DFT results

As₃Ga₃InN (space group Pm), ε_[001] = +3.6%, uniaxial
functional: DFT (r2SCAN)
atomic volume: 21.1 Å³/atom

magnesium molybdate (space group P2₁/c)
functional: hybrid DFT (HSE06)
atomic volume: 26.5 Å³/atom
observed: MgMoO4 (C2/m): volume 13.23 Å³/atom (293 K, diffraction)

1T-calcium iodide
functional: rVV10
atomic volume: 40.0 Å³/atom

Pb₃PtS₇Te (space group R3m)
functional: DFT (r2SCAN)
atomic volume: 26.9 Å³/atom

CSTi₂ (space group R3m)
functional: DFT (LDA)
atomic volume: 11.9 Å³/atom
observed: CSTi2 (P63/mmc): volume 12.49 Å³/atom (diffraction)

C₂SiTi (space group Pmn2₁)
functional: DFT (PBEsol)
atomic volume: 11.6 Å³/atom

A15 PdV₃
functional: DFT (PBEsol)
atomic volume: 13.4 Å³/atom
observed: volume 13.96 Å³/atom (diffraction)

B8 aluminum phosphide, at 4 gigapascals
functional: DFT (LDA)
atomic volume: 15.1 Å³/atom

NbPtAl2 (space group P4/mmm), +0.75% uniaxial strain along [001]
functional: DFT (r2SCAN)
atomic volume: 15.5 Å³/atom

Nb2Se3Te (space group P-6m2)
functional: SCAN+rVV10
atomic volume: 23.5 Å³/atom

iridium (space group R3̄m)
functional: DFT (r2SCAN)
atomic volume: 14.2 Å³/atom
observed: Ir (Fm-3m): volume 14.15 Å³/atom (diffraction)

RbCdCl3 (space group P63/mmc), -1.5% biaxial strain in the (10-10) plane
functional: PET-OMat-S (machine-learned potential)
atomic volume: 30.3 Å³/atom
observed: unstrained RbCdCl3 (Pnma): volume 26.90 Å³/atom (diffraction)

AsIn₂N (space group P4/mmm), at 6 gigapascals
functional: hybrid DFT (HSE06)
atomic volume: 17.0 Å³/atom

GeNO₂Sc (space group Imma)
functional: DFT (PBEsol)
atomic volume: 10.0 Å³/atom

chalcopyrite lithium indium telluride
functional: PET-OMAD-S (machine-learned potential)
atomic volume: 32.4 Å³/atom

GeSc₂Te (space group P6₃/mmc), ε_[112̄0] = +1.2%, uniaxial
functional: DFT (PBEsol)
atomic volume: 22.6 Å³/atom

eta-manganese(II) nitride, ε_[001] = -2.4%, uniaxial
functional: PET-OMat-S (machine-learned potential)
atomic volume: 9.6 Å³/atom

pyrite-type GeN₂, biaxial ε_∥ = +1.5%, (001) plane
functional: SevenNet-l3i5+D3(BJ) (machine-learned potential)
atomic volume: 9.0 Å³/atom

AlNi₂ (space group I4/mcm), at 8 gigapascals
functional: r2SCAN+SOC
atomic volume: 11.4 Å³/atom

GeHf₃O₈ (space group Pmmm)
functional: DFT (PBEsol)
atomic volume: 11.8 Å³/atom

SrTe (space group P63/mmc), +2.4% uniaxial strain along [11-20]
functional: DFT (r2SCAN)
atomic volume: 38.7 Å³/atom

lithium niobate-type magnesium titanate, biaxial ε_∥ = -1%, (101̄0) plane
functional: DFT (PBEsol)
atomic volume: 10.0 Å³/atom
observed: unstrained MgTiO3 (R-3): volume 10.25 Å³/atom (diffraction)

Hf2ZrGa3Al6 (space group Fmmm), +1.6% biaxial strain in the (001) plane
functional: PET-MAD-S 1.6 (machine-learned potential)
atomic volume: 17.7 Å³/atom

CGe₃PbSi₂Sn (space group Cm)
functional: DFT (LDA)
atomic volume: 20.9 Å³/atom